formula & space group & functional & remark & result & experiment \\
\hline
Al4 As3 In2 P1 Sb2 & #5 & TPSS & doubtful: it includes the strain energy of another functional's geometry & energy of mixing from InAl2P2Sb and InAl2As2Sb in the Imm2 structure -0.826 meV/atom & - \\
Ba2In2O5 & I-42m & GW (G0W0 from r2SCAN) & - & computed smallest direct gap 3.282 eV & Ba2In2O5 (Ima2): optical gap = 2.94 eV (at an unstated temperature, by diffuse reflectance spectroscopy, on a polycrystal) \\